When a neutral silicon-on-germanium antisite defect (Si_Ge) in GeSi5 (space group C2) (calculated in a cell of 48 atoms) is calculated with r2SCAN0, the calculated widest gap near the Fermi level is 1.902 eV and the calculated gap between filled and empty levels is 1.902 eV.
We ran r2SCANh on a cadmium-for-zinc substitution (Cd_Zn) (site 4 of 4) in HgZn2SeTe2 (space group Pm) (6.25% Cd-doped) (remark: doubtful: the k-mesh, or the interpolation on it, may be too coarse) and found that its calculated widest gap near the Fermi level is 1.034 eV and its calculated gap between filled and empty levels is 1.034 eV.
We ran HSE12s on a magnesium-for-hafnium substitution (Mg_Hf) in monoclinic HfO2 (25% Mg-doped) and found that its calculated widest gap near the Fermi level is 2.785 eV, its calculated gap between filled and empty levels is 1.908 eV, its net spin moment of the cell is 2 μB and its largest spin moment on one atom is 0.833 μB. In the lab, undoped HfO2 (monoclinic, P21/c) shows a band gap of 6.0 eV (approximate).
When a neutral platinum vacancy (V_Pt) in a sheet of Ge2PtS2Te2 (calculated in a cell of 35 atoms) is calculated with HISS, the calculated widest gap near the Fermi level is 1.082 eV and the calculated gap between filled and empty levels is 1.082 eV.
We ran r2SCANh on a sodium-for-potassium substitution (Na_K) (next to 6 Bi and 8 K) in K5AuBi2 (space group R-3m) (on 1 of 20 sublattice sites) and found that its calculated widest gap near the Fermi level is 1.028 eV and its calculated gap between filled and empty levels is 1.028 eV.
When a neutral S vacancy (site 2 of 2) in Ge7S2Se3Te2 (space group Cm) (42-atom cell) is calculated with HSE, the calculated widest gap near the Fermi level is 0.258 eV and the calculated gap between filled and empty levels is 0.258 eV.
We ran HSE on an antimony-for-germanium substitution (Sb_Ge) (6-fold site) in Al6Ge5 (space group R-3c) (on 1 of 30 sublattice sites) (remark: doubtful: the cell isn't fully relaxed) and found that its calculated widest gap near the Fermi level is 0.876 eV and its calculated gap between filled and empty levels is 0.000 eV.
When Cl substituting for Se (site 5 of 6) in Ga7AlTe2Se6 (space group P3m1) (1 in 18) is calculated with HSE06+D3(BJ), the calculated widest gap near the Fermi level is 1.064 eV, the calculated gap between filled and empty levels is 0.000 eV and the largest spin moment on one atom is 0.095 μB.
We ran HSE on a rhodium-for-indium substitution (Rh_In) in monoclinic In2Ge2O7 (on 1 of 6 sublattice sites) and found that its calculated widest gap near the Fermi level is 2.851 eV and its calculated gap between filled and empty levels is 2.851 eV. Experiment gives undoped In2Ge2O7 (C2/m) a band gap of 4.43 eV.
We ran rSCAN on Na substituting for Li in LiBaSb (space group P63/mmc) (1 in 8) and found that its calculated widest gap near the Fermi level is 0.967 eV and its calculated gap between filled and empty levels is 0.967 eV.
We ran GGA-PBEsol on a zinc-for-arsenic substitution (Zn_As) in KNa2AsI6 (space group R3) (on 1 of 4 sublattice sites) and found that its calculated widest gap near the Fermi level is 2.531 eV and its calculated gap between filled and empty levels is 0.000 eV.
We ran r²SCAN on GaAl4P2As3 (space group R3m) and found that its calculated widest gap near the Fermi level is 1.588 eV and its calculated gap between filled and empty levels is 1.588 eV.
When a fluorine-for-oxygen substitution (F_O) (site 1 of 4) in CdSn3O4 (space group P21/m) (on 1 of 16 sublattice sites) is calculated with HSE06+D3(BJ), the calculated widest gap near the Fermi level is 0.200 eV and the calculated gap between filled and empty levels is 0.000 eV.
We ran LDA on AgTlSnF6 (space group P312) and found that its calculated widest gap near the Fermi level is 2.473 eV and its calculated gap between filled and empty levels is 2.473 eV.
We ran GGA-PBEsol on a neutral O vacancy (site 4 of 4) in CaZrTi2O7 (space group C2) (33-atom cell) and found that its calculated widest gap near the Fermi level is 2.925 eV and its calculated gap between filled and empty levels is 0.602 eV.
When Cs2SnSb2 (space group C2/c) is calculated with HSE, the calculated widest gap near the Fermi level is 1.261 eV and the calculated gap between filled and empty levels is 1.261 eV.
We ran HSE on Ba4Ti3O10 (space group Fmm2) and found that its calculated widest gap near the Fermi level is 3.954 eV and its calculated gap between filled and empty levels is 3.954 eV.
We ran HSE on K4GaBr5 (space group I4) and found that its calculated widest gap near the Fermi level is 4.332 eV and its calculated gap between filled and empty levels is 4.332 eV.
When a neutral Zn vacancy in ZnP2O4H4 (space group Pmma) (44-atom cell) is calculated with HSE03, the calculated widest gap near the Fermi level is 4.946 eV, the calculated gap between filled and empty levels is 0.519 eV, the net spin moment of the cell is 2 μB and the largest spin moment on one atom is 0.437 μB.
When CdGa2O4 (space group Ama2) is calculated with evGW0@r2SCAN, the calculated widest gap near the Fermi level is 2.520 eV and the calculated gap between filled and empty levels is 2.520 eV. Experiment gives CdGa2O4 (Fd-3m) a band gap of 3.5 eV (powder, diffuse reflectance).
When Mg2Cd3Te5 (space group Cm) is calculated with evGW0@PBEsol, the calculated widest gap near the Fermi level is 2.090 eV and the calculated gap between filled and empty levels is 2.090 eV. Experiment gives Cd0.6Mg0.4Te (alloy, F-43m) a band gap of 2.35 eV (film, 5 K).
We ran r²SCAN on Y substituting for Sn in Ca2SnO4 (space group Pbam) (1 in 4) and found that its calculated widest gap near the Fermi level is 3.294 eV and its calculated gap between filled and empty levels is 0.076 eV. Experiment gives undoped Ca2SnO4 (Pbam) a band gap of 5.05 eV.
We ran optB88-vdW on a bismuth-for-niobium substitution (Bi_Nb) in NbVO5 (space group Pnma) (on 1 of 4 sublattice sites) and found that its calculated widest gap near the Fermi level is 1.309 eV and its calculated gap between filled and empty levels is 1.309 eV.
We ran r2SCAN+rVV10 on MgVO3 (space group Cmcm) (remark: doubtful) and found that its calculated widest gap near the Fermi level is 2.072 eV.